- Bi2SSe2 [R-3m], two-dimensional (2D) nanosheet, 1-layer slab: HSE06@PBE calculated band gap 1.52 eV
- (11-20) SnSi3 surface [P3m1], 6.0 Å thick hydrogen-passivated film: DFT (r2SCAN) calculated band gap 2.30 eV
- (001) lithium aluminate surface [P41212], d_slab = 7.8 Å: DFT-PBEsol calculated band gap 3.76 eV
- Ga3AlO6 [R3]: hybrid DFT (HSE06) calculated band gap 5.51 eV; vs experimental value: Al0.5Ga1.5O3 (alloy, monoclinic beta, C2/m): band gap 5.15 eV (film, XPS energy loss onset)
- Sn4Se5S3 [Cm]: DFT-PBE calculated band gap 0.65 eV
- (100) FeSbAs surface [Pmn21], d_slab = 6.0 Å: DFT-PBE (remark: doubtful) calculated band gap 0.00 eV
- sodium triselenide [Cmc21]: r2SCAN+rVV10 calculated band gap 0.81 eV
- (010) HfSnS4 surface [Pc], d_slab = 6.3 Å: DFT-PBEsol calculated band gap 0.81 eV
- CsTlClI [P4mm]: r2SCAN+D3(BJ) calculated band gap 3.07 eV
- MgCdZn2O4 [Amm2], (010) surface, 4.0 Å film: r2SCAN0+D4 calculated band gap 0.00 eV
- Ag3In, (111) thin film, ca. 10 Å thick: PBE+D3(BJ) calculated band gap 0.00 eV
- (001) MoPt2-type VNi2 surface, d_slab = 15.0 Å: DFT-PBEsol calculated band gap 0.00 eV
- Li2PtF6 [P42/mnm], (001) surface, 4.6 Å film: HSE06@PBE calculated band gap 4.67 eV
- ilmenite magnesium titanate: DFT (r2SCAN) calculated band gap 4.08 eV; vs experimental value: band gap 3.7 eV (geikielite)
- Ga4AlP5, (100) thin film, around 9 Å thick, {310} surface in the parent cubic setting: RPBE+D3+SOC calculated band gap 1.24 eV
- Sc6Se3Te4S2, two-dimensional (2D) nanosheet: HSE03 calculated band gap 1.52 eV
- (11-20) Ge3Si2C3 surface [P3m1], d_slab = 8.2 Å: DFT-PBE calculated band gap 0.00 eV
- SnPb3O4 [I4mm], two-dimensional (2D) nanosheet, 3-layer: PBE0@PBE calculated band gap 2.38 eV
- (010) Li2ScBiS4 surface [C2/m], d_slab = 7.6 Å: DFT-PBEsol calculated band gap 2.32 eV
- Mg2ZnSTe2 [P3m1], (11-20) surface, 6.5 Å film: DFT-PBE calculated band gap 2.06 eV
- NbW2Mo2 [Cm]: DFT (r2SCAN) calculated band gap 0.00 eV
- CdZn3O4 [Cm]: HSE06@PBE calculated band gap 1.97 eV; vs experimental value: CdZn3O4 (alloy, P63mc): band gap 2.46 eV (film, near-band-edge luminescence)
- HfZrS2Se2 [P2/m], two-dimensional (2D) nanosheet, 1-layer slab: PBE+D3(BJ) calculated band gap 0.56 eV
- InZrCN, (110) thin film, around 9 Å in thickness, indices relative to the ordered structure's axes: DFT-PBEsol calculated band gap 0.00 eV
- BaSr3Mg2P3Cl3 [Cm]: hybrid DFT (HSE06) calculated band gap 1.17 eV
- IrAl, (110) thin film, ≈11 Å thick, Al → Pt substitution at the outermost Al sites: LDA (VWN) calculated band gap 0.00 eV
- Ti3CN2 [P-3m1], (10-10) surface, 7.9 Å film: DFT-PBE calculated band gap 0.00 eV
- tantalum pentoxide [Pmmn]: PBE0@PBE calculated band gap 4.76 eV; vs experimental value: Ta2O5 (phase not stated): band gap 3.9 eV
- 2H-aluminum nitride: DFT-PBE calculated band gap 4.18 eV; vs experimental value: band gap 6.2 eV (2H, direct)
- (11-20) GaAl2Sb3 surface [P3m1], d_slab = 8.7 Å: DFT-PBEsol calculated band gap 0.62 eV
- (110) NaAgO surface [F-43m], d_slab = 7.9 Å: DFT-PBE calculated band gap 0.00 eV
- KMg4AsO3 [P-6m2]: hybrid DFT (HSE06) calculated band gap 2.17 eV